When Zr8Ni9Si7 (Cm) is calculated with r²SCAN, the density is 6.81 g/cm3, the ΔE vs. competing phases is 27 meV per atom, the atomisation energy per atom is 5.84 eV atom⁻¹ and the electronic density of states at the Fermi level N(E$_F$) is 0.53 per eV per atom.
We ran r²SCAN on rhombohedral Ni$_5$Pt$_3$ (R$\bar{3}$m, no. 166) and found that its formation energy from the elements is -0.07 eV atom⁻¹.
We ran r²SCAN+rVV10 on trigonal HgTe$_2$ (P3$_2$21, no. 154) and found that its bulk elastic modulus is 21 GPa.
We ran r²SCAN+rVV10 on hexagonal Ga$_2$S$_3$ (P6$_3$cm, no. 185) and found that its bulk elastic modulus is 21 GPa. Measurements on Ga2S3 (Cc) find a bulk modulus of 47 GPa (powder, high-pressure X-ray diffraction).
We ran r²SCAN on trigonal Ni$_3$BeAlSi$_5$ (P3m1, no. 156) and found that its density is 4.56 g/cm3, its atomisation energy per atom is 4.71 eV atom⁻¹ and its electronic density of states at the Fermi level N(E$_F$) is 0.189 per eV per atom.
We ran r²SCAN on trigonal RbHf$_7$N$_8$ (P$\bar{3}$m1, no. 164) and found that its rigidity modulus is 126 GPa and its Young's modulus is 314 GPa.
When NbV2O6 (Pmn21) is calculated with r²SCAN, the max. atomic moment is 1.14 Bohr magnetons, the saturation magnetization is 0.37 T, the unsigned degree of spin polarisation at E$_F$ is 100 % and the energy gain of the FM state over the most stable alternative spin configuration is 18 meV per magnetic atom.
When Sr3ONF (Pnma) is calculated with G₀W₀@r²SCAN, the calculated E$_g$^G₀W₀ is 3.30 eV.